BaCrHO₂ in Cm, No. 8 | r2SCAN | volumetric mass density: 5.65 g/cm^3 | energy relative to the most stable decomposition products: 11 meV atom⁻¹ | atomization energy per atom: 4.81 eV per atom
LuO(NO3) in Aem2 | HSE06 | calculated minimum vertical gap between the valence and conduction bands: 4.65 eV
Zn₂HfSe₄ in Cccm, No. 66 | r2SCAN+rVV10 | calculated bandgap: 0.54 eV
HfO₂ (hafnium dioxide) in C2/m, No. 12 | r2SCAN | formation energy per atom: -3.62 eV per atom [experiment: HfO2 (phase not stated): formation enthalpy -271.5 kcal/mol, or -3.924 eV/atom (298 K)]
Cs₃NiO₂(O₂)₂ in P1̄, No. 2 | r2SCAN+U | volumetric mass density: 4.03 g/cm^3
SrV₂O₆ (strontium metavanadate) in C2/m, No. 12, non-spin-polarized | r2SCAN+rVV10 | K_0: 56 GPa
Ag(AsF₆)F in P2₁/m, No. 11 | r2SCAN | formation energy per atom: -1.97 eV per atom
B11 TiAu | PBE | formation energy per atom: -0.45 eV per atom
elpasolite cesium sodium iron chloride | PBE | V/N: 29.2 Å^3/atom [experiment: volume 27.64 Å³/atom (300 K, diffraction)]
TiCCl4F4 in P-1 | r2SCAN+rVV10 | calculated bandgap: 3.49 eV
Be₃O₂F₂ in Pmc2₁, No. 26 | r2SCAN+rVV10 | V/N: 8.0 Å^3/atom
MgMnCl₄ in Fdd2, No. 43 | a study of an altermagnet's splitting in HSE06 (with r2SCAN+U's k-mesh correction) | average altermagnetic spin splitting (HSE06): 0.078 eV
Ba₃MnRu₂O₉ in P3̄m1, No. 164 | r2SCAN+U | total magnetic moment per atom: 0.00 μB per atom
CuTaO₃ in R3̄c, No. 167 | r2SCAN+rVV10 | total magnetic moment per atom: 0.00 μB per atom
SnSe₂ (tin(IV) selenide) in I4/mcm, No. 140 | PBE | volumetric mass density: 5.83 g/cm^3 | energy relative to the most stable decomposition products: 123 meV atom⁻¹ | atomization energy per atom: 3.02 eV per atom | D(E_F): 0.06 per eV per atom [experiment: SnSe2 (P-3m1): cohesive energy 3.03 eV per atom (heats of formation); SnSe2 (trigonal, P-3m1): density 6.01 g/cm³]
AgSH (silver(I) hydrosulfide) in Fdd2, No. 43 | r2SCAN | calculated bandgap: 2.48 eV